Calculated properties

Formula & Symmetry & Case & Functional & Result & measured \\
\hline
V$_2$MoO$_8$ & Cmm2, no. 35 & [010] axis strained uniaxially by -2.25% & r2SCAN & lattice constant a 3.667 Å; unit-cell parameter b 18.72 Å; density ρ 3.724 g/cm3; average nearest-neighbour interatomic distance 1.717 Å; d$_{min}$(Mo–first shell) 1.687 Å; maximum distance from Mo to its first-shell neighbors 1.886 Å & V2MoO8 (Cmm2): a = 3.62, b = 19.4, c = 4.13 Å (diffraction, on the paper's own axes) \\
Ca2MgO3 & P-3m1 & - & PBEsol+D3(BJ) & Debye temperature from elastic constants 732.3 K & - \\